Al2CS in R3m, (11-20) surface, 6.9 Å film by r2SCAN meta-GGA => VBM depth below vacuum 5.0 eV
LiRbF$_{2}$ in C2/c, (001) face, film 3.9 angstroms in thickness by GGA-PBEsol => calculated bandgap 5.1 eV
HfSeTe in P-3m1, sheet, 1 layer by PBE+D3(BJ) (remark: doubtful) => WF 4.8 eV
graphite (C) in P6$_{3}$/mmc, sheet, N = 3 layers by rVV10 (remark: doubtful) => WF 4.4 eV; vs lab value: C (graphene monolayer, P63/mmc): work function 4.47 eV (monolayer, UPS)
Zr$_{2}$HfCN$_{2}$ in P$\bar{3}$m1, (10$\bar{1}$0) face, film 11.2 angstroms in thickness by r2SCAN meta-GGA => DOS near E$_{F}$ (about ±0.2 eV) 0.261 states/eV per atom
hexagonal close-packed Lu, (0001) face, film 8.2 angstroms in thickness by GGA-PBE => calculated bandgap 0.0 eV; vs lab value: bulk Lu (P63/mmc): band gap 0 eV (a metal, no gap)
TiMoS2Se2 in P3m1, neutral Mo-on-Ti antisite, 24-atom cell by r2SCAN meta-GGA => DOS near E$_{F}$ (about ±0.4 eV) 0.320 states/eV per atom
Ta$_{4}$ZrC$_{5}$ in C2/m by GGA-PBEsol => enthalpy of formation -0.8 eV/atom